Li2BaSiSTeSe2 (Cm, monoclinic) by DFT-PBEsol -> average volume per atom 25.3 Å3/atom
double perovskite Sr2YTaO6 by MACE-MPA-0 (machine-learned potential) -> average volume per atom 14.5 Å3/atom; vs experiment: volume = 14.04 Å³/atom (293 K, diffraction)
Rb4OBr2 (I4/mmm) by MACE-MPA-0 (machine-learned potential) -> average volume per atom 37.7 Å3/atom; vs experiment: volume = 36.52 Å³/atom (diffraction)
NbWS3Se (P21/m, monoclinic) by r²SCAN+D3(BJ) -> average volume per atom 19.4 Å3/atom
Sc2Pd2Sn intermetallic (P4/mbm, tetragonal) by PET-OMat-S (machine-learned potential) -> average volume per atom 19.4 Å3/atom
Ta4Ir intermetallic (I4/m, tetragonal) by PET-MAD-S 1.6 (machine-learned potential) -> average volume per atom 17.1 Å3/atom
Cd3Se2S (F222, orthorhombic) by Stillinger-Weber (force field) -> average volume per atom 26.7 Å3/atom
Fe3Pt2Ni intermetallic (P4/mmm, tetragonal) by DFT-PBEsol -> average volume per atom 12.6 Å3/atom
RbCdBiBr2Cl4 (C2, monoclinic) by DFT-r2SCAN -> average volume per atom 35.0 Å3/atom
Ta3VCo2 intermetallic (Fmm2, orthorhombic) by SOGGA11 -> average volume per atom 15.4 Å3/atom
SnPo (F-43m) by DFT-PBEsol -> average volume per atom 46.5 Å3/atom
Sr3Bi2 intermetallic (P-3m1, trigonal) by PET-OMAD-S (machine-learned potential) -> average volume per atom 39.2 Å3/atom
rutile GeO2 (P42/mnm) by MACE-MPA-0 (machine-learned potential) -> average volume per atom 9.7 Å3/atom; vs experiment: volume = 9.21 Å³/atom (diffraction)
MnSn4Te2Se3 (Cm) by DFT-PBEsol -> average volume per atom 26.8 Å3/atom
CoSiGe (F-43m, cubic) by PET-OMat-S (machine-learned potential) -> average volume per atom 14.0 Å3/atom
BaMg2N2O8 (P-3) by DFT (LDA) -> average volume per atom 12.9 Å3/atom